Compound, Space group, Case, Functional, Remark, Result, expt.
Ge2HfNiSi2, No. 5, -, r2SCAN, -, D(E) averaged from about 0.2 eV below to about 0.2 eV above EF 0.464 states/eV per atom, -
Sb2Zn3, No. 137, -, r2SCAN, -, D(E) averaged from about 0.4 eV below to about 0.4 eV above EF 0.100 states/eV per atom, -
O6Sr2TiZr, No. 225, -, HSE06, -, calculated smallest direct gap 3.929 eV, -
Hg2PI, R3m, -, PBE+D3(BJ), -, volume 31.8 Å^3/atom, -
zinc-blende CHf, No. 216, under uniaxial strain of -1.2% in the [111] direction, PBEsol, without LO-TO splitting, highest Γ-point phonon frequency 568 cm^-1, -
Mo3S3Te5W, No. 6, +1.6% isotropic strain within the (001) plane, r2SCAN, -, electron effective mass m* 0.64 m_0, -
PbSnH4, P4/nmm, -, r2SCAN+rVV10, -, D_calc 6.926 g cm⁻³; mean NN distance 2.111 angstrom; unit-cell parameter a 4.163 angstrom; c lattice constant 9.131 angstrom; average distance from the H site to its first coordination shell 2.506 angstrom, -
S2Ti, No. 164, -, vdW-DF-C09, -, elastic constant C13 14.27 GPa; elastic constant C33 60.06 GPa; elastic constant C44 21.12 GPa; polycrystalline Poisson's ratio ν (Hill average) 0.203, -
HfO6Pb2Zr, No. 25, -, PBE, -, unit-cell parameter a 4.155 angstrom; lattice parameter b 8.315 angstrom; c lattice constant 4.265 angstrom; D_calc 8.791 g cm⁻³; mean NN distance 2.149 angstrom; shortest O nearest-neighbour distance 1.985 angstrom, -
O2Ti, No. 180, -, PBEsol, -, unit-cell parameter a 5.713 angstrom; c lattice constant 6.275 angstrom; D_calc 2.243 g cm⁻³; mean NN distance 1.808 angstrom; shortest O nearest-neighbour distance 1.808 angstrom; longest O–neighbour distance in the first coordination sphere 1.808 angstrom, "O2Ti (rutile, P42/mnm): density = 4.17 g/cm³ (given as specific gravity)"
ordered Sr0.5Ca0.5S, No. 166, -, SCAN, -, volume 25.2 Å^3/atom, -
AsFeMnO6Sr, No. 146, -, PBE+U, -, maximum site-projected spin moment 4.176 μ_B, -
CrAsO4F, Pnma, -, PBE+U, -, volume 13.3 Å^3/atom, -
CuAu-ordered In0.5Ga0.5Sb, No. 115, -, r2SCAN, -, volume 32.0 Å^3/atom, -
PbSn9, No. 5, -, PBE+D3, -, calculated energy gap 0.00 eV, -
CoFePt, No. 156, -, WC, -, magnetic moment 1.53 μ_B/atom, -
Zn5SSe2Te2, R3m, -, Stillinger-Weber (force field), -, min. optical phonon freq. at Γ (imag. as negative) 42.47 cm^-1, -
AlO3Sc, No. 160, -, PBE, -, hole eff. mass (directional harmonic avg.) 0.909 m_0, -
antifluorite Li2Se, -, +1.5% isotropic strain within the (110) plane, SevenNet-l3i5 (machine-learned potential), -, volume 19.0 Å^3/atom, unstrained Li2Se (Fm-3m): volume = 18.05 Å³/atom (diffraction)
ordered GaP0.25As0.75, No. 7, -, PW91, -, hole eff. mass (directional harmonic avg.) 0.070 m_0, -
C3MoTa2, No. 139, -, PBEsol, doubtful: it includes the strain energy of another functional's geometry, E_f -0.47 eV/atom, -
La2MnCoPb2, P-4m2, -, PBEsol, -, calculated energy gap 0.00 eV, -
Sb2O2BrI, P4mm, -, r2SCAN+D3(BJ), -, calculated energy gap 1.50 eV, -
tetragonal WSi2, I4/mmm, -2.4% uniaxial strain along [001], r2SCAN+SOC, -, D(E) averaged from about 0.2 eV below to about 0.2 eV above EF 0.070 states/eV per atom, -
ordered Ta0.5Nb0.5C, No. 166, +1.2% isotropic strain within the (0001) plane, PBE, -, ε⊥ (normal to the (0001) plane) -0.844 %, -
Na5NiSO2, P4/mmm, +2% biaxial strain in the (100) plane, MACE-MPA-0 (machine-learned potential), -, volume 20.4 Å^3/atom, unstrained Na5NiSO2 (P4/mmm): volume = 18.99 Å³/atom (diffraction)
HfO5W, No. 38, -, SevenNet-0 (machine-learned potential), -, min. optical phonon freq. at Γ (imag. as negative) -85.27 cm^-1, -
ordered Mg0.75Zn0.25O, No. 65, "uniaxially strained by -2.4% along [010], zero transverse strain", PBEsol, -, min. optical phonon freq. at Γ (imag. as negative) 158.1 cm^-1, -
rock-salt SrTe, -, under uniaxial strain of -2.4% in the [001] direction, HSE06, -, calculated energy gap 2.56 eV, unstrained SrTe (Fm-3m): smallest direct gap = 3.6 eV (optical spectroscopy)
Cs2LiInCl6, P4/mmm, -0.8% biaxial strain in the (001) plane, HSE06@PBE, -, calculated smallest direct gap 2.526 eV, -
GaAl2BP4, Cm, -, PBEsol, -, volume 18.0 Å^3/atom, -
AsLiMn, No. 129, -, PBEsol, -, volume 15.5 Å^3/atom, -